{"formula": "NiCu5", "sg": "P-3m1", "xc": "r2SCAN", "magnetic moment per atom [μ_B/atom]": 0.06}
{"formula": "C4H5BrN2O", "sg": "P-1", "case": "(001) in-plane biaxial strain of -2%", "xc": "HSE06+D3", "lattice parameter a [Å]": 6.015, "cell length b [Å]": 6.902, "lattice constant c [Å]": 7.774, "density [g/cm^3]": 2.033, "average distance from each atom to its closest neighbor [Å]": 1.224, "shortest bond length from C to its first coordination sphere [Å]": 1.087}
{"formula": "Co5Y2P2", "sg": "P4/mmm", "case": "+3% (001) biaxial strain, out-of-plane dimension fixed", "xc": "PBEsol", "average distance from each atom to its closest neighbor [Å]": 2.378, "shortest bond length from P to its first coordination sphere [Å]": 2.154, "longest P–neighbour distance in the first coordination sphere [Å]": 2.154}
{"formula": "ordered Mg0.5Cd0.5S0.75Se0.25", "sg": "Cmm2", "xc": "r2SCAN", "volume [Å³ per atom]": 24.8}
{"formula": "RuSrO3", "sg": "I4/mcm", "xc": "LDA", "near-Fermi-level density of states (DOS, window half-width ≈ 0.2 eV) [states/eV per atom]": 0.725, "electron spin polarization in an energy window around EF [%]": -10.86, "largest atomic spin magnetic moment [μ_B]": 0.876, "experimental value": "RuSrO3 (perovskite, Pnma): ordered moment = 1.4 μB (for Ru, neutron diffraction)"}
{"formula": "Y6O6TeS2", "sg": "P-31m", "xc": "PBEsol", "hole effective mass mh* harmonically averaged over directions [m_0]": 0.648}
{"formula": "BiSnSrNaO6", "sg": "F-43m", "xc": "WC", "remark": "doubtful", "near-Fermi-level density of states (DOS, window half-width ≈ 0.2 eV) [states/eV per atom]": 0.354}
{"formula": "AgSeO2F", "sg": "P21/m", "xc": "HSE06", "theoretical Eg (direct) [eV]": 4.128, "hole effective mass mh* harmonically averaged over directions [m_0]": 3.899}
{"formula": "SnCo7FeTa3", "sg": "R3m", "case": "under an applied pressure of 3 GPa", "xc": "SCAN+rVV10", "magnetic moment per atom [μ_B/atom]": 0.82}
{"formula": "pyrite LiO2", "xc": "r2SCAN-L", "volume [Å³ per atom]": 9.0, "experimental value": "LiO2 (Fm-3m): volume = 8.59 Å³/atom (diffraction)"}
{"formula": "PtNi", "sg": "P2/m", "case": "uniaxially strained by +1% along [001]", "xc": "PBEsol", "near-Fermi-level density of states (DOS, window half-width ≈ 0.4 eV) [states/eV per atom]": 1.482, "electron spin polarization in an energy window around EF [%]": -40.84, "largest atomic spin magnetic moment [μ_B]": 0.752, "elastic strain energy [meV atom⁻¹]": 0.973, "uniaxial normal stress (compression negative) [GPa]": 2.457, "experimental value": "unstrained Ni0.5Pt0.5 (alloy, Fm-3m): ordered moment = 0.28 μB (for Ni, magnetic diffuse neutron scattering)"}
{"formula": "Si3Ge6C", "sg": "R3m", "xc": "LDA", "near-Fermi-level density of states (DOS, window half-width ≈ 0.2 eV) [states/eV per atom]": 0.061}
{"formula": "ZrCuF6", "sg": "P-31c", "xc": "SevenNet-l3i5 (machine-learned potential)", "volume [Å³ per atom]": 14.4}
{"formula": "ordered Mg0.4Hg0.6S0.4Te0.6", "sg": "R3m", "xc": "MACE-MPA-0 (machine-learned potential)", "volume [Å³ per atom]": 31.9}
{"formula": "Ni4Cu5Al3", "sg": "P3m1", "xc": "r2SCAN", "near-Fermi-level density of states (DOS, window half-width ≈ 0.4 eV) [states/eV per atom]": 0.454}
{"formula": "MgZn4S3Se2", "sg": "R3m", "xc": "LDA", "theoretical band gap [eV]": 1.52}